Simulation summary

[r2SCAN] TaBO4 (I4_1/a, no. 88): calculated least direct gap = 3.74 eV
[HSE06] Mg6SbPN2 (P4/mmm, no. 123): magnetic moment = 0.00 μB per atom
[r2SCAN] Y2RhH2 (I4/mmm, no. 139): density = 6.26 g/cm³, energy above competing phases = 46 meV/atom, cohesive energy = 4.45 eV/atom, states at Fermi level = 0.33 per eV per atom
[r²SCAN+rVV10] CsRbPb2Br6 (Pm): hole mass in the heaviest direction = 0.44 mₑ, holes' distance to the next band at their edge = 1.05 eV, electrons' least distance to the next band, among the states near their edge = 0.19 eV, holes' least distance to the next band, among the states near their edge = 0.90 eV
[r2SCAN] antiperovskite Mn3PdN: calculated band gap = 0.00 eV
[r2SCAN] YPt2B2C (I4/mmm, no. 139): highest zone-centre line's slope with pressure = 6.76 cm⁻¹ per GPa, highest zone-centre line's Grüneisen parameter = 1.08, highest Raman-active line's slope with pressure = 5.00 cm⁻¹ per GPa, least Grüneisen parameter of a zone-centre line above 50 cm⁻¹ = 0.81, bulk modulus under hydrostatic pressure = 217 GPa
[r²SCAN+rVV10] LiTl3Bi (I4mm, no. 107): density = 10.36 g/cm³, energy above competing phases = 122 meV/atom, cohesive energy = 2.31 eV/atom, states at Fermi level = 0.32 per eV per atom
[phonons alone in r²SCAN, at 300 K] Ho2Ni2AlB6 (Cmmm, no. 65): mean free path of electrons at 300 K in r2SCAN = 8.0 nm
[r2SCAN] Th4Ge3 (I-43d, no. 220): magnetic moment = 0.00 μB per atom
[r²SCAN+rVV10] Lu3As2Te (P63/mmc): density = 9.26 g/cm³, energy above competing phases = -20 meV/atom, cohesive energy = 5.40 eV/atom, states at Fermi level = 0.22 per eV per atom
[r2SCAN] Li2MnN2 (P-3m1): density = 3.89 g/cm³
[r2SCAN] Na4LiIO6 (C2/m, no. 12): static dielectric constant = 7.2
[r2SCAN] K2TcH9 (P-62m, no. 189): density = 2.13 g/cm³, energy above competing phases = -69 meV/atom, cohesive energy = 2.70 eV/atom
[r2SCAN] Li3Cu2Al (P-3m1, no. 164): calculated band gap = 0.00 eV
[PBEsol] PdAl2 (Fm-3m, no. 225): phonon-limited resistivity at 300 K = 6.2 μΩ cm
[r2SCAN] Tb8MgO8Cl10 (P-3m1): formation energy = -3.31 eV per atom
[r2SCAN] YHg2Tl (P4/mmm): density = 11.76 g/cm³, energy above competing phases = 20 meV/atom, cohesive energy = 2.14 eV/atom, states at Fermi level = 0.64 per eV per atom
[PBEsol] monoclinic MoO2 (P2_1/c, no. 14): calculated band gap = 0.00 eV
[r2SCAN] MnRuAl2 (P4/mmm, no. 123): volume = 13.7 Å³ per atom
[HSE06] NiHfS2 (R3m): calculated band gap = 0.22 eV
[BEEF-vdW against the same mixture] MAX-phase Hf2SnN, compare: mixture: energy in BEEF-vdW above the mixture of its competing phases = 41 meV per atom
[r2SCAN] CaPdSb (Pnma, no. 62): width of the hyperbolic range of photon energy = 0.00 eV, chroma C* = 9, lightness L* = 64, redness a* = -5, yellowness b* = -8, least plasma energy over polarisations = 3.05 eV
[r²SCAN+rVV10] Cs2TlBiF6 (Fm-3m, no. 225): volume = 22.9 Å³ per atom; vs expt.: volume = 23.01 Å³/atom (diffraction)
[r²SCAN+D4] AgAuH2S2 (P2/c, no. 13) (remark: without LO-TO splitting): highest zone-center phonon = 2549 cm⁻¹
[optB86b-vdW] Zn2GeSe4 (I-42m, no. 121): density = 5.06 g/cm³, energy above competing phases = -2 meV/atom
[r2SCAN] LiCuHfSe3 (Cmc2_1, no. 36): electron effective mass = 0.64 electron masses
[G0W0 with the Bethe-Salpeter equation (from r²SCAN)] CsF3 (R-3m, no. 166): calculated optical gap by G0W0 and the Bethe-Salpeter equation = 1.84 eV, energy of the lowest direct exciton by G0W0 and the Bethe-Salpeter equation = 1.90 eV, calculated binding energy of the exciton that the optical gap counts = 4.57 eV
[r2SCAN] LiCaN (Pnma, no. 62): change of the mean refractive index with pressure = -4.06 10⁻³ per GPa, largest stress-optic coefficient = 18.41 per TPa, largest acousto-optic figure of merit for longitudinal sound = 4.95 10⁻¹⁵ s³/kg, largest Brillouin figure n⁷p²/ρv = 612 10⁻⁹ m² s/kg
[r2SCAN] Ta3B4 (Immm): density = 13.49 g/cm³, energy above competing phases = -6 meV/atom, cohesive energy = 7.77 eV/atom, states at Fermi level = 0.24 per eV per atom; vs expt.: density = 13.6 g/cm³ (Nb3B4 type, X-ray)
[r2SCAN] Bi6UO12 (R-3, no. 148): density = 8.96 g/cm³, energy above competing phases = -13 meV/atom, cohesive energy = 4.55 eV/atom
[r²SCAN+rVV10 with independent particles and HSE06's gap] CuZnAsSe4 (I-4, no. 82): electronic permittivity by independent particles = 10.79, spread of the onset of absorption between polarisations = 0.13 eV, absorption coefficient at 589 nm = 43.84 per μm
[phonons alone in r²SCAN, at 300 K] CaIrSi3 (I4mm, no. 107): mean free path of electrons at 300 K in r2SCAN = 5.4 nm